Simulation summary

NiCoFe$_{2}$ (No. 123)
functional: DFT-PBEsol
V/N: 11.1 Å³/atom

InAsCrO6 (P312)
functional: MACE-MPA-0 (machine-learned potential)
V/N: 11.0 Å³/atom

Bi$_{2}$O$_{2}$Se (No. 139)
functional: DFT (LDA)
V/N: 17.8 Å³/atom
experiment: volume 18.49 Å³/atom (diffraction)

FeCoP2S6 (C2)
functional: rev-vdW-DF2
V/N: 18.1 Å³/atom